First-principles data

hcp Cu, (0001) face, t$_{film}$ = 10.3 Å / MS2 / computed VBM–CBM gap 0.00 eV; vs measured: bulk Cu (Fm-3m): band gap = 0 eV (a metal, no gap)
ordered Al$_{0.75}$In$_{0.25}$P (P$\bar{4}$3m) / GGA-PBE / mean atomic volume 22.1 A^3/atom
lonsdaleite-type Sn / GGA-PBE / density of states within about 0.4 eV of the Fermi energy 0.107 states/eV per atom
Na$_5$MgAg$_2$O$_4$ (C2), near configuration / GGA-PBEsol (remark: doubtful: the reference from which the result counts may be unsound) / pair association energy (negative favors association) -0.106 eV
Ga$_2$AlSb$_3$ (P3m1), (11$\bar{2}$0) face, t$_{film}$ = 6.6 Å / HSE06@PBE / VBM depth below vacuum 5.00 eV
SiC (P2$_1$) / optB86b-vdW / computed VBM–CBM gap 0.00 eV; vs measured: SiC (4H, P63mc): band gap = 3.2 eV (scanning tunnelling spectroscopy)
TiSSe (R3m), 2D sheet, number of layers: 2 / PBE+D3(BJ) (remark: doubtful: the smearing may have much effect on the result) / CBM depth below vacuum 5.94 eV
WZ InP, neutral missing P atom, In-rich case, periodic cell with 36 atoms / PET-OMat-S+D3(BJ) (machine-learned potential) / E$_f$ 1.86 eV
TlGa3Ge4Te4 (Cm) / PBE+D3(BJ) / mean atomic volume 28.6 A^3/atom
C (R$\bar{3}$), (10$\bar{1}$1) face, film thickness: 7.1 Å, termination: H / r2SCAN+D3(BJ)-ATM / VBM depth below vacuum 4.22 eV
AuIn$_4$ (C2/m) / r2SCAN+rVV10 (remark: doubtful: it includes the strain energy of another functional's geometry) / ΔH$_f$ -0.09 eV atom⁻¹
orthorhombic WP$_2$, (010) face, t$_{film}$ = 16.7 Å / PET-OMAD-S (machine-learned potential) / γ$_{surf}$ 1.43 J m⁻²
ScGe2SbS5 (P3m1) / r2SCAN+rVV10 / mean atomic volume 21.2 A^3/atom
HfSiO$_4$ (I4$_1$md) / rev-vdW-DF2 / computed VBM–CBM gap 3.34 eV; vs measured: HfSiO4 (amorphous): band gap = 6.0 eV
ordered Si$_{0.875}$Ge$_{0.125}$ (P$\bar{4}$3m), neutral missing Ge atom, Ge-rich case, periodic cell with 32 atoms / MS2 (remark: doubtful: it includes the strain energy of another functional's geometry) / E$_f$ 4.56 eV
BiPTa2O4S4 (Cm) / PBE+D3(BJ) / computed VBM–CBM gap 2.12 eV
ordered Mg$_{0.8}$Zn$_{0.2}$O (C2/m), neutral Zn-on-Mg antisite defect (site 2 of 2), 30 atoms per supercell / DFT-LDA / computed largest gap near E$_F$ 3.121 eV / computed energy separation between the highest filled and lowest empty states 3.121 eV
HfZr$_5$N$_6$ (C2/m), (100) face, t$_{film}$ = 20.7 Å / GGA-PBE / γ$_{surf}$ 1.42 J m⁻²
ordered GaAs$_{0.5}$Sb$_{0.5}$ (P3m1), (11$\bar{2}$0) face, t$_{film}$ = 4.2 Å / GGA-PBE / γ$_{surf}$ 0.33 J m⁻²
MgCdZnO$_3$ (Cm) / GGA-PBEsol (remark: doubtful) / ε$_s$ 9.5
FeNiB2 (Pmn21), (100) surface, 9.2 Å film / GGA-PBEsol (remark: doubtful) / work function φ 5.18 eV
ordered Mg$_{0.125}$Cd$_{0.5}$Zn$_{0.375}$O (Pm) / r2SCAN meta-GGA / lattice parameter along the a axis 8.131 Å / lattice parameter b 3.395 Å / lattice parameter c 8.142 Å / angle between the a and c axes of the conventional cell 95.20 degrees
NiPS$_4$ (C2/m) / HSE06 hybrid DFT / maximum spin magnetic moment on a single atom 1.192 μ_B
NaLi$_2$Rh$_3$O$_6$ (C2/m) / r2SCAN meta-GGA / ΔH$_f$ -1.39 eV atom⁻¹
ordered VAs$_{0.5}$P$_{0.5}$ (Amm2) / optB88-vdW / mean atomic volume 14.6 A^3/atom
NbV$_2$MoO$_6$ (R3) / GGA-PBEsol (remark: doubtful: the cell and its end members may not have kept one structure) / excess enthalpy over a mechanical mixture of R3 V$_3$MoO$_6$ and R3 Nb$_3$MoO$_6$ 13.15 meV/atom
K4Li2AsP (Amm2), neutral K vacancy (site 2 of 2), under -3% of biaxial strain in the (001) plane (on the ordered crystal's own axes), 32-atom cell / GGA-PBE (remark: doubtful) / net spin magnetisation per cell 0.337 μ_B / maximum spin magnetic moment on a single atom 0.076 μ_B
C15 NbCr$_2$ (Fd$\bar{3}$m), neutral missing Nb atom, 24 atoms per supercell / GGA-PBEsol / mean outward NN displacement Δr around the defect -0.038 Å / largest displacement of a host atom 0.082 Å
Cu2TlTe2 (I4/mmm) / GGA-PBE (remark: doubtful: it includes the strain energy of another functional's geometry) / ΔH$_f$ -0.10 eV atom⁻¹; vs measured: formation enthalpy = -94.3 kJ/mol (298 K, EMF)
NiCuAl3 (P-3m1), (11-20) surface, 8.1 Å film / r2SCAN meta-GGA / γ$_{surf}$ 1.52 J m⁻²
Pt$_3$TeS$_2$Se$_3$, 2D sheet / PET-OMat-S (machine-learned potential) (remark: doubtful: the cell and its end members may not have kept one structure) / ΔE$_{mix}$ vs. isostructural 2D PtSSe and 2D PtTeSe -4.270 meV/atom
ordered Ge$_{1.5}$Si$_{1.5}$N$_4$ (Cc), Ge-site Bi (site 3 of 3), 1 of 6 replaced / r2SCAN meta-GGA (remark: doubtful: it includes the strain energy of another functional's geometry) / substitution energy E$_{sub}$ 5.05 eV